First-principles data

At the PET-OMat-S (machine-learned potential) level, tetragonal rutile tin(IV) oxide shows a mean atomic volume of 13 A^3/atom. Measurements on it find a volume of 11.92 Å³/atom (diffraction).

At the MACE-MPA-0 (machine-learned potential) level, In4NPAs2 (R3m, No. 160) ([0001] axis strained by -4.5%, remaining dimensions unchanged) shows a ΔE vs. the undeformed cell of 20.14 meV per atom and a stress along the uniaxial loading direction (positive for tension) of -5.854 GPa.

According to rev-vdW-DF2, WTaSTe3 (P3m1, No. 156) (at 6 GPa) has a lattice parameter along the a axis of 3.373 angstrom, a lattice parameter c of 13.12 angstrom, a density ρ of 10.01 g/cc, an average distance from each atom to its closest neighbor of 2.648 angstrom, a d_min(S–first shell) of 2.431 angstrom and a longest S–neighbour distance in the first coordination sphere of 2.431 angstrom.

At the DFT (LDA) level, WSiC2 (R3m, No. 160) (+2.25% [0001] uniaxial strain) shows a density of states N(E) averaged over approximately E_F ± 0.2 eV of 0.401 states/eV per atom and a mean Fermi velocity ⟨v_F⟩ of 3.404 10⁵ m/s.

At the AM05 level, ordered MgS0.5Se0.5 (P-4m2, No. 115) shows a m_e* of 0.23 m_0.

According to DFT-PBE, HfNbGe2O8 (I-4m2, No. 119) (remark: doubtful) has a density of states N(E) averaged over approximately E_F ± 0.4 eV of 0.307 states/eV per atom.

According to WC, GeSb2Te4 (I-4m2) has a mean atomic volume of 31 A^3/atom.

At the DFT-PBEsol level, ordered Ge0.125Si0.875C (P3m1, No. 156) shows a formation energy from the elements of -0.2 eV per atom.

According to DFT-PBEsol, D023 hafnium trialuminide has a lattice parameter along the a axis of 3.967 angstrom, a lattice parameter c of 17.06 angstrom, a density ρ of 6.418 g/cc, an average distance from each atom to its closest neighbor of 2.806 angstrom, a d_min(Hf–first shell) of 2.807 angstrom and a longest Hf–neighbour distance in the first coordination sphere of 2.981 angstrom. As measured, it has a = 3.988, c = 17.14 Å (powder X-ray diffraction) and a density of 6.31 g/cm³ (X-ray).

At the PET-OMat-S (machine-learned potential) level, Ca6N2PSb (P4/mmm) shows a modulus of rigidity (Hill average) of 51.11 GPa, a Hill Young's modulus E_H of 118.6 GPa, a c11 of 131.3 GPa, a c12 of 22.65 GPa, a c13 of 21.08 GPa and a c33 of 131.6 GPa.

At the MACE-MPA-0 (machine-learned potential) level, Ge2ScSbTe5 (Cm) shows a formation energy from the elements of -0.4 eV per atom.

At the DFT-PBEsol level, ZnCdGa4Se8 (C2) (on the lattice of ZnCdAl4Se8) shows a m_e* of 0.13 m_0.

According to DFT-PBE, Ca2SbVO6 (P2_1/c, No. 14) has a mean atomic volume of 12 A^3/atom.

According to PET-MAD-S 1.6+D3(BJ) (machine-learned potential), ordered Sc0.5In0.5N (C2/m, No. 12) has a modulus of rigidity (Hill average) of 125.0 GPa, a Hill Young's modulus E_H of 310.2 GPa, a Poisson's ratio from the Hill-averaged bulk and shear moduli of 0.240, a v_L (polycrystal) of 7.447 km s⁻¹, a polycrystalline transverse sound velocity of 4.354 km s⁻¹ and a Debye temperature from elastic constants of 631.0 K.

According to GFN1-xTB (tight binding), gallium monophosphide (GaP) (R-3m, No. 166) (-1% isotropic strain within the (11-20) plane) has a ΔE vs. the undeformed cell of 1.954 meV per atom and a half-trace of the in-plane stress tensor (compression negative) of -1.364 GPa.

According to DFT (LDA), Rh3Pb2S2 (R-3m, No. 166) (+2% isotropic strain within the (0001) plane) has a mean atomic volume of 19 A^3/atom.

According to SCAN, magnesium zirconium trioxide (MgZrO3) (R3c, No. 161) (remark: doubtful: it includes the strain energy of another functional's geometry) has a formation energy from the elements of -3.5 eV per atom.

According to DFT-PBEsol, NiAsO3 (R3c, No. 161) (remark: not the ground state) has a mean atomic volume of 10 A^3/atom.

At the DFT-PBE level, Fe3Se4 (C2/m) (+1.6% biaxial strain in the (010) plane) shows a magnetic moment of 0.6 μ_B/atom. In the lab, unstrained Fe3Se4 (C2/m) shows a saturation moment per atom of 0.1671 μB (powder, experimental value quoted from Tewari 2020).

According to PET-OMAD-S (machine-learned potential), B32 lithium aluminide has a bulk modulus of 47 GPa.

According to MACE-MPA-0 (machine-learned potential), LiCuO2 (P3m1, No. 156) has a ΔE (vs. C2/m phase) of 118.3 meV per atom.

According to DFT-PBEsol, spinel zinc gallium oxide (Fd-3m, No. 227) has a density ρ of 6.130 g/cc, an average distance from each atom to its closest neighbor of 1.980 angstrom, a lattice parameter along the a axis of 8.352 angstrom and an average nearest-neighbor distance at the 6-coordinate Ga site of 1.997 angstrom. As measured, it has a density of 6.1544 g/cm³ and a = 8.34 Å (H1_1 (spinel type), diffraction).

According to DFT-PBEsol, Y2Sc3GaN6 (P3m1, No. 156) has a mean atomic volume of 12 A^3/atom.

According to PET-OMAD-S (machine-learned potential), tetragonal barium iron arsenide has a mean atomic volume of 19 A^3/atom. Measurements on it find a volume of 20.43 Å³/atom (293 K, diffraction).

According to DFT (LDA), Zn3PBi (Pmmm, No. 47) (at 16 GPa) has a mean atomic volume of 17 A^3/atom.

According to PET-OMat-S (machine-learned potential), NbZr2CN2 (P3m1, No. 156) has a lowest zone-centre optic mode frequency (negative when imaginary) of 119.8 1/cm.

At the DFT-PBEsol level, Li2CdSiTe4 (I-4) (+4.5% shear strain between [100] and [001]) (remark: doubtful: it includes the strain energy of another functional's geometry) shows a ΔE vs. the undeformed cell of 2.873 meV per atom.

According to DFT (LDA), Sc2YAlO6 (R3, No. 146) has a m_e* of 2.90 m_0.

At the DFT (LDA) level, Mg2Bi (P6/mmm, No. 191) shows a formation energy from the elements of 0.0 eV per atom.

According to DFT-PBE, ferroelectric orthorhombic zirconium oxide (+2% isotropic strain within the (100) plane) has a lowest zone-centre optic mode frequency (negative when imaginary) of 110.6 1/cm, a one-third of the trace of the high-frequency dielectric tensor of 5.494 and a long-wavelength refractive index n_∞ averaged over polarisation directions of 2.344. When unstrained ZrO2 (phase not stated) is measured, the electronic permittivity is 4.8 (from refractive index squared) and the refractive index is 2.1 (at 633 nm).

According to DFT-PBEsol, barium monosilicide (BaSi) (Cmcm, No. 63) ((001) in-plane biaxial strain of +3%, no out-of-plane cell relaxation) has a density of states N(E) averaged over approximately E_F ± 0.2 eV of 0.385 states/eV per atom, a ΔE vs. the undeformed cell of 13.83 meV per atom and a half-trace of the in-plane stress tensor (compression negative) of 2.295 GPa.

At the DFT-PBE level, GeSi2 (C2/m, No. 12) shows a lattice parameter along the a axis of 14.61 angstrom, a unit cell dimension b of 3.921 angstrom, a lattice parameter c of 9.376 angstrom, a density ρ of 3.313 g/cc, an average distance from each atom to its closest neighbor of 2.387 angstrom and a β (conventional cell) of 106.0 °.